Calculated properties

[PET-OMat-S+D3(BJ) (machine-learned potential)] C16H11ClO in P1, +2.25% uniaxial strain along [010]: volume = 10.0 Å³/atom [experimental value: unstrained C16H11ClO (P1): volume = 10.22 Å³/atom (100 K, diffraction)]
[HSE06+D3] Kr in P63/mmc, at 8 GPa: volume = 29.0 Å³/atom
[HSE06] La2O2Sn in #139: volume = 23.9 Å³/atom
[MACE-MPA-0 (machine-learned potential)] Hg3S2Se2Zn in #156: volume = 27.1 Å³/atom
[PBEsol] Fe2AlGe in Fmm2, spins alternating (001) planes: volume = 11.4 Å³/atom
[HSE06] OSb2Ti6 in #12: volume = 16.2 Å³/atom
[PBEsol] AgGaMg2SeTe3 in #8, ordered Cm structure with 67% unlike-atom pairs: volume = 29.9 Å³/atom
[HSE06] 4H-ZnS in P63mc, -2% uniaxial strain along [1-100]: volume = 19.7 Å³/atom [experimental value: unstrained ZnS (4-layer polytype, P63mc): volume = 19.81 Å³/atom (diffraction)]
[HSE06+D3] rhombohedral Bi2Se3 in #166: volume = 29.1 Å³/atom [experimental value: volume = 28.38 Å³/atom (diffraction)]
[PBEsol] GdO2 in #136: volume = 15.2 Å³/atom
[r2SCAN+SOC] Ni8AuInSn2 in P3m1, at 8 GPa: volume = 12.8 Å³/atom
[r2SCAN] Cd2S7Zn5 in #160: volume = 21.1 Å³/atom
[r2SCAN] Hg3Se3SnTe in #38: volume = 25.5 Å³/atom
[EAM (force field)] Co in P4132, -4.5% biaxial strain in the (110) plane: volume = 11.2 Å³/atom [experimental value: unstrained Co (Fm-3m): volume = 11.13 Å³/atom (291 K, diffraction)]
[r2SCAN] Cr5Ni3 in Cmmm: volume = 10.9 Å³/atom
[PBEsol+U] AgCaPt4 in #216: volume = 17.4 Å³/atom